Simulation summary

| compound | space group | case | functional | remark | result | observed |
|---|---|---|---|---|---|---|
| Mo1 S1 | No. 194 | - | DFT (LDA) | - | D(E) averaged from about 0.2 eV below to about 0.2 eV above EF 0.925 states/eV per atom; average band velocity magnitude at EF 4.406 10⁵ m/s | - |
| VNiSi | F-43m | - | DFT (LDA) | - | D(E) averaged from about 0.2 eV below to about 0.2 eV above EF 1.421 states/eV per atom; average band velocity magnitude at EF 1.499 10⁵ m/s; spin polarization P close to the Fermi level 64.70 %; largest single-site spin moment (m_max) 0.562 Bohr magnetons | - |
| Al1 Ir1 | No. 221 | on the lattice of NiAl | DFT-PBE | - | D(E) averaged from about 0.2 eV below to about 0.2 eV above EF 0.196 states/eV per atom; average band velocity magnitude at EF 5.526 10⁵ m/s | - |
| B1 Ga1 Sb2 | No. 187 | - | rVV10 | doubtful | D(E) averaged from about 0.2 eV below to about 0.2 eV above EF 0.235 states/eV per atom | - |
| WRuN2 | Pmm2 | - | SCAN | - | D(E) averaged from about 0.2 eV below to about 0.2 eV above EF 0.452 states/eV per atom; average band velocity magnitude at EF 3.313 10⁵ m/s | - |
| Ge1 Ni2 Si1 | No. 25 | - | PW91 | - | D(E) averaged from about 0.2 eV below to about 0.2 eV above EF 0.471 states/eV per atom; average band velocity magnitude at EF 5.291 10⁵ m/s | - |
| Ba1 Sn1 | No. 63 | - | revPBE | - | D(E) averaged from about 0.2 eV below to about 0.2 eV above EF 0.344 states/eV per atom; average band velocity magnitude at EF 4.098 10⁵ m/s | - |
| Mo1 N2 W1 | No. 25 | - | LAK | - | D(E) averaged from about 0.2 eV below to about 0.2 eV above EF 0.501 states/eV per atom; average band velocity magnitude at EF 5.744 10⁵ m/s | - |
| Re1 Se4 Sn1 | No. 10 | - | LDA (VWN) | doubtful: the run may have ended in a false, metastable or unconverged electronic or spin state | D(E) averaged from about 0.2 eV below to about 0.2 eV above EF 0.791 states/eV per atom; spin polarization P close to the Fermi level 9.64 %; largest single-site spin moment (m_max) 0.249 Bohr magnetons | - |
| P1 Y1 | No. 225 | - | DFT-PBEsol | - | D(E) averaged from about 0.2 eV below to about 0.2 eV above EF 0.114 states/eV per atom | - |
| C1 N1 Ti2 | No. 166 | +2.25% biaxial strain in the (0001) plane, other dimensions held | DFT (LDA) | - | D(E) averaged from about 0.2 eV below to about 0.2 eV above EF 0.328 states/eV per atom; average band velocity magnitude at EF 5.932 10⁵ m/s; strain-induced change in total energy 20.48 meV per atom; mean in-plane stress (negative in compression) 15.10 GPa | - |
| N2 Zr3 | No. 167 | -1.5% biaxial strain in the (10-10) plane | DFT-PBEsol | - | D(E) averaged from about 0.2 eV below to about 0.2 eV above EF 0.406 states/eV per atom; strain-induced change in total energy 8.882 meV per atom; mean in-plane stress (negative in compression) -6.638 GPa | - |
| TiVC2 | Pmmm | - | DFT-PBEsol | - | D(E) averaged from about 0.2 eV below to about 0.2 eV above EF 0.544 states/eV per atom; average band velocity magnitude at EF 4.207 10⁵ m/s | - |
| orthorhombic PtSi | - | -4.5% biaxial strain in the (001) plane | LDA (VWN) | - | D(E) averaged from about 0.2 eV below to about 0.2 eV above EF 0.276 states/eV per atom | - |
| dhcp Al | No. 194 | at 3 GPa | DFT-PBEsol | - | D(E) averaged from about 0.2 eV below to about 0.2 eV above EF 0.394 states/eV per atom; average band velocity magnitude at EF 12.98 10⁵ m/s | - |
| Ni2Cu3 | C2/m | -2% biaxial strain in the (001) plane | DFT-PBE | doubtful | D(E) averaged from about 0.2 eV below to about 0.2 eV above EF 0.748 states/eV per atom | - |
| C11b TaNi2 | - | - | DFT-PBE | - | D(E) averaged from about 0.2 eV below to about 0.2 eV above EF 0.450 states/eV per atom; average band velocity magnitude at EF 4.103 10⁵ m/s | - |
| C3 Ge2 Pb1 Si4 | No. 160 | at 6 GPa | r²SCAN+rVV10 | - | D(E) averaged from about 0.2 eV below to about 0.2 eV above EF 0.153 states/eV per atom | - |
| BaReO3 | P63mc | - | DFT-PBEsol | - | D(E) averaged from about 0.2 eV below to about 0.2 eV above EF 0.471 states/eV per atom | - |
| Cd1 H2 In1 N1 | No. 187 | - | DFT-PBE | - | D(E) averaged from about 0.2 eV below to about 0.2 eV above EF 0.326 states/eV per atom | - |
| MnCr2CoB2 | Cm | - | DFT-PBE | - | D(E) averaged from about 0.2 eV below to about 0.2 eV above EF 0.638 states/eV per atom | - |
| Li1 Pd7 | No. 225 | - | DFT-PBE | - | D(E) averaged from about 0.2 eV below to about 0.2 eV above EF 1.549 states/eV per atom | - |
| TiCo2Al | P4/mmm | - | rSCAN | - | D(E) averaged from about 0.2 eV below to about 0.2 eV above EF 0.308 states/eV per atom; average band velocity magnitude at EF 4.347 10⁵ m/s; spin polarization P close to the Fermi level 94.56 %; largest single-site spin moment (m_max) 0.859 Bohr magnetons | TiCo2Al (Fm-3m): ordered moment 0.35 μB (for Co) |
| Nb1 O6 Pb2 Sn1 | No. 123 | - | DFT-PBE | - | D(E) averaged from about 0.2 eV below to about 0.2 eV above EF 0.374 states/eV per atom | - |
| C1 Ga2 O1 | No. 187 | - | DFT-PBE | - | D(E) averaged from about 0.2 eV below to about 0.2 eV above EF 0.083 states/eV per atom | - |
| Hf3 Ni1 Si4 | No. 6 | - | DFT-PBE | - | D(E) averaged from about 0.2 eV below to about 0.2 eV above EF 0.491 states/eV per atom | - |
| In2 O4 Zn1 | - | free-standing 2D crystal | DFT-PBEsol | - | D(E) averaged from about 0.2 eV below to about 0.2 eV above EF 0.173 states/eV per atom | - |
| Hf1 N1 W1 | No. 8 | +3.38% shear strain between [100] and [001] | r²SCAN+rVV10 | - | D(E) averaged from about 0.2 eV below to about 0.2 eV above EF 0.315 states/eV per atom | - |
| Pd2NiPtGe4 | Pm | +1.5% biaxial strain in the (100) plane | DFT-PBEsol | - | D(E) averaged from about 0.2 eV below to about 0.2 eV above EF 0.314 states/eV per atom; strain-induced change in total energy 4.192 meV per atom; mean in-plane stress (negative in compression) 2.720 GPa | - |
| InScMn2O6 | P-3m1 | -3.6% biaxial strain in the (0001) plane | DFT-PBEsol | doubtful | D(E) averaged from about 0.2 eV below to about 0.2 eV above EF 0.150 states/eV per atom; spin polarization P close to the Fermi level -35.10 % | - |
| Nb2 W5 | No. 12 | +2% uniaxial strain along [100], other dimensions held | DFT-PBEsol | - | D(E) averaged from about 0.2 eV below to about 0.2 eV above EF 0.433 states/eV per atom; strain-induced change in total energy 8.319 meV per atom; axial stress under uniaxial loading (tensile positive) 8.117 GPa | - |
| Ge3Sn3C2 | R3m | - | DFT-PBE | - | D(E) averaged from about 0.2 eV below to about 0.2 eV above EF 0.211 states/eV per atom | - |